r²SCAN gives BeMg3Te3S (Cm) a density of 3.698 g/cm³, a mean distance to the nearest neighbour of 2.468 Å, a lattice constant a of 14.32 Å, a lattice constant b of 4.251 Å, a lattice constant c of 7.439 Å and a β of the conventional cell of 99.79 °.
GGA-PBEsol predicts that Mn₃Pt (No. 166) has a density of 12.89 g/cm³, a mean distance to the nearest neighbour of 2.540 Å and a mean distance from Pt to its 12 nearest neighbours of 2.540 Å.
r2SCAN+rVV10 predicts that Sn₂SSe₃ (No. 164) has a density of 5.479 g/cm³, a mean distance to the nearest neighbour of 2.661 Å, a lattice constant a of 7.566 Å, a lattice constant c of 6.191 Å and a mean distance from the Sn site to its 6 nearest neighbours of 2.678 Å.
GGA-PBEsol gives MoPdSe₄ (No. 14) a density of 7.557 g/cm³, a mean distance to the nearest neighbour of 2.490 Å, a lattice constant a of 6.056 Å, a lattice constant b of 6.123 Å, a lattice constant c of 6.142 Å and a β of the conventional cell of 90.09 °.
r²SCAN gives RhAl (No. 10) a density of 7.835 g/cm³, a mean distance to the nearest neighbour of 2.549 Å, a lattice constant a of 4.251 Å, a lattice constant b of 2.886 Å, a lattice constant c of 6.733 Å and a β of the conventional cell of 91.25 °. Measurements on RhAl (Pm-3m) find a density of 8.1 g/cm³ (X-ray).
GGA-PBEsol predicts that NaInS₂ (No. 166) has a density of 4.045 g/cm³, a mean distance to the nearest neighbour of 2.694 Å, a lattice constant a of 3.800 Å, a lattice constant c of 19.89 Å and a mean distance from the S site to its 6 nearest neighbours of 2.754 Å. Experimentally, NaInS2 (R-3m) has a = 3.803, c = 19.89 Å (powder, X-ray diffraction).
r²SCAN gives AgTlSe₂O₈ (No. 12) a density of 5.496 g/cm³, a mean distance to the nearest neighbour of 1.753 Å, a lattice constant a of 8.454 Å, a lattice constant b of 5.692 Å, a lattice constant c of 7.513 Å and a β of the conventional cell of 90.85 °.
r²SCAN gives W₂TiC₂Si (No. 38) a density of 10.54 g/cm³, a mean distance to the nearest neighbour of 2.246 Å, a lattice constant a of 2.849 Å, a lattice constant b of 2.929 Å, a lattice constant c of 17.66 Å and a mean distance from the Ti site to its 2 nearest neighbours of 2.146 Å.
r²SCAN gives Cd3Hg3Se5Te (P3m1) a density of 6.697 g/cm³, a mean distance to the nearest neighbour of 2.683 Å, a lattice constant a of 4.404 Å, a lattice constant c of 21.57 Å and a mean distance from the Hg site to its 4 nearest neighbours of 2.710 Å.
r²SCAN predicts that BaCd₃Sn₂O₈ (No. 6) has a density of 7.269 g/cm³, a mean distance to the nearest neighbour of 2.159 Å, a lattice constant a of 5.746 Å, a lattice constant b of 3.261 Å, a lattice constant c of 10.24 Å and a β of the conventional cell of 90.30 °.
r2SCAN+rVV10 gives W₄Se₅Te₃ (No. 156) a density of 9.338 g/cm³, a mean distance to the nearest neighbour of 2.598 Å, a lattice constant a of 3.384 Å, a lattice constant c of 27.13 Å and a mean distance from the W site to its 6 nearest neighbours of 2.605 Å.
r²SCAN predicts that Be₂ZnCdSe₄ (No. 82) has a density of 5.062 g/cm³, a mean distance to the nearest neighbour of 2.323 Å, a lattice constant a of 5.579 Å, a lattice constant c of 10.79 Å, a mean distance from Cd to its 4 nearest neighbours of 2.615 Å and a mean distance from Zn to its 4 nearest neighbours of 2.473 Å.
r²SCAN predicts that Ca₂SeTe (No. 160) has a density of 4.013 g/cm³, a mean distance to the nearest neighbour of 3.048 Å, a lattice constant a of 4.286 Å, a lattice constant c of 22.38 Å and a shortest distance from Ca to another atom of 2.992 Å.
r²SCAN gives Ga₄InSb₅ (No. 44) a density of 5.543 g/cm³, a mean distance to the nearest neighbour of 2.671 Å, a lattice constant a of 4.403 Å, a lattice constant b of 21.98 Å, a lattice constant c of 6.205 Å and a mean distance from the In site to its 4 nearest neighbours of 2.807 Å.
HSE06 gives Ag2NaInBr4 (P2/m) a density of 4.934 g/cm³, a mean distance to the nearest neighbour of 2.967 Å, a lattice constant a of 7.447 Å, a lattice constant b of 4.268 Å, a lattice constant c of 7.581 Å and a β of the conventional cell of 109.9 °.
GGA-PBEsol predicts that CdTe₅ (No. 10) has a density of 6.881 g/cm³, a mean distance to the nearest neighbour of 2.984 Å, a lattice constant a of 4.251 Å, a lattice constant b of 6.139 Å, a lattice constant c of 7.250 Å and a β of the conventional cell of 106.8 °.
r²SCAN predicts that ZnSe (No. 194) has a density of 6.321 g/cm³, a mean distance to the nearest neighbour of 2.667 Å, a lattice constant a of 3.780 Å, a lattice constant c of 6.128 Å and a mean distance from the Zn site to its 6 nearest neighbours of 2.667 Å. In the lab, ZnSe (stilleite, cubic, F-43m) shows a density of 5.263 g/cm³ (298 K, X-ray cell volume).
r2SCAN+D3(BJ) predicts that Ag2BrI (P42cm) has a density of 5.636 g/cm³, a mean distance to the nearest neighbour of 2.545 Å, a lattice constant a of 4.281 Å, a lattice constant c of 13.59 Å and a mean distance from the Ag site to its 2 nearest neighbours of 2.577 Å.
HSE06 gives LuTaN₂O (No. 26) a density of 10.73 g/cm³, a mean distance to the nearest neighbour of 2.019 Å, a lattice constant a of 3.912 Å, a lattice constant b of 5.554 Å, a lattice constant c of 5.698 Å and a mean distance from the Lu site to its 6 nearest neighbours of 2.399 Å.
r²SCAN gives ZnIn₄As₄S (No. 160) a density of 5.285 g/cm³, a mean distance to the nearest neighbour of 2.553 Å, a lattice constant a of 4.250 Å, a lattice constant c of 51.59 Å and a mean distance from the In site to its 4 nearest neighbours of 2.615 Å.
GGA-PBEsol gives Li₃N (No. 221) (-1.5% [001] uniaxial strain) a density of 1.022 g/cm³, a mean distance to the nearest neighbour of 1.914 Å, a shortest distance from Li to its first shell of neighbours of 1.899 Å, a longest distance from Li to its first shell of neighbours of 1.930 Å and a mean transverse strain of 0.075 %. Measurements on unstrained Li3N (phase not stated) find a density of 1.27 g/cm³ (hexagonal).
r²SCAN gives AlSc₂In₂N₅ (No. 44) a density of 6.108 g/cm³, a mean distance to the nearest neighbour of 2.191 Å, a lattice constant a of 3.167 Å, a lattice constant b of 4.521 Å, a lattice constant c of 15.82 Å and a mean distance from the Al site to its 6 nearest neighbours of 2.173 Å.
r²SCAN gives CdGaPSe (R3m) a density of 5.051 g/cm³, a mean distance to the nearest neighbour of 2.450 Å, a lattice constant a of 4.012 Å, a lattice constant c of 20.66 Å and a mean distance from the Ga site to its 4 nearest neighbours of 2.424 Å.
r²SCAN predicts that Cd₃Be₃S₅Te (No. 156) has a density of 4.301 g/cm³, a mean distance to the nearest neighbour of 2.283 Å, a lattice constant a of 3.839 Å, a lattice constant c of 19.73 Å and a mean distance from the Be site to its 4 nearest neighbours of 2.247 Å.